DFT results

| Formula | Space group | Case | Functional | Remark | Highest zone-center phonon [cm⁻¹] | measured |
|---|---|---|---|---|---|---|
| wurtzite cadmium monosulfide | #186 | (0001) biaxial strain, ε = -0.8% | Stillinger-Weber (force field) | without LO-TO splitting | 387 | CdS (F-43m): highest zone-centre phonon = 246 cm⁻¹ (film, 4.1 nm, 100 K, in situ resonant Raman) |
| Hf3S4Se2 | #164 | - | SevenNet-0+D3(BJ) (machine-learned potential) | without LO-TO splitting | 331 | - |
| IrSn2 | Fm-3m | at 3 GPa | r²SCAN | without LO-TO splitting | 157 | - |
| NbTaNa2O6 | #146 | (0001) biaxial strain, ε = +1.5% | GGA-PBE | without LO-TO splitting | 753 | - |
| GaInSeTe | #160 | (0001) biaxial strain, ε = +1.2% | PBE+D3(BJ) | without LO-TO splitting | 246 | - |
| Sr2NaSiI | #99 | +4.5% [100]/[001] shear strain | GGA-PBEsol | without LO-TO splitting | 278 | - |
| Al2CuNi | #123 | in the RuCuAl2 lattice | SevenNet-0 (machine-learned potential) | without LO-TO splitting | 269 | - |
| MoWS4 | - | 2D slab, +1.5% equibiaxial in-plane strain | GGA-PBEsol | without LO-TO splitting | 453 | - |
| SnAlCu6 | #25 | - | SevenNet-0 (machine-learned potential) | without LO-TO splitting | 271 | - |
| purple plague (AuAl2) | Fm-3m | +1.5% uniaxial strain along [001] | PET-OMat-S (machine-learned potential) | without LO-TO splitting | 238 | - |
| HfSSe | - | sheet | PW91 | without LO-TO splitting | 305 | - |
| BaAl2ZrO6 | P21/m | - | MACE-MPA-0 (machine-learned potential) | without LO-TO splitting | 843 | - |
| CuAu-type GaInAs2 | - | - | PET-OMAD-S (machine-learned potential) | without LO-TO splitting | 236 | - |
| otavite (CdCO3) | R-3c | +4.5% biaxial strain in the (0001) plane, other dimensions held | GGA-PBEsol | without LO-TO splitting | 1330 | unstrained CdCO3 (R-3c): highest zone-centre phonon = 1393 cm⁻¹ (powder, Raman at ambient conditions) |
| ZnSnO3 | R32 | started as R32 | SevenNet-l3i5 (machine-learned potential) | without LO-TO splitting | 621 | - |
| SnCuAg2 | #25 | - | PET-OMAD-S (machine-learned potential) | without LO-TO splitting | 181 | - |
| Ga4YCsH4 | #10 | - | PET-OMat-S (machine-learned potential) | without LO-TO splitting | 1322 | - |
| rhombohedral silver bismuth diselenide | - | +2.4% [11-20] uniaxial strain | MACE-MPA-0 (machine-learned potential) | without LO-TO splitting | 146 | - |
| CsCdBr3 | P63/mmc | -1% uniaxial strain along [11-20] | GGA-PBE | without LO-TO splitting | 168 | - |
| TiGe | #216 | in the SnGe lattice | GGA-PBE | without LO-TO splitting | 177 | - |
| Ga3TiN4 | #221 | - | GFN1-xTB (tight binding) | without LO-TO splitting | 416 | - |
| PbS2O5 | #14 | - | MACE-MPA-0 (machine-learned potential) | doubtful: it relaxed to a cell whose proportions differ from the given one's by over 8%; without LO-TO splitting | 1043 | - |
| Sr2AsF | P4/mmm | -3% biaxial strain in the (001) plane | GGA-PBEsol | without LO-TO splitting | 303 | - |
| GaB2N2P | #156 | - | DFT-LDA | without LO-TO splitting | 1111 | - |
| In2TeN | #74 | - | MACE-MPA-0 (machine-learned potential) | without LO-TO splitting | 457 | - |
| Al3Te4 | #227 | in the In3Te4 lattice | r²SCAN | without LO-TO splitting | 246 | - |
| Ge5Si | Imm2 | +0.75% biaxial strain in the (001) plane | Tersoff (force field) | without LO-TO splitting | 424 | - |
| Bi2CuO6 | #136 | - | SevenNet-l3i5 (machine-learned potential) | without LO-TO splitting | 528 | - |
| Cd2LaGe2 | #164 | - | PET-OMat-S (machine-learned potential) | without LO-TO splitting | 169 | - |
| zinc metasilicate | #12 | +1% [010] uniaxial strain | PET-MAD-S 1.6+D3(BJ) (machine-learned potential) | without LO-TO splitting | 936 | - |
| AlScN2 | #166 | - | GGA-PBEsol | without LO-TO splitting | 680 | - |
| Zn7SeSTe5 | #8 | - | PET-MAD-S 1.6 (machine-learned potential) | without LO-TO splitting | 288 | - |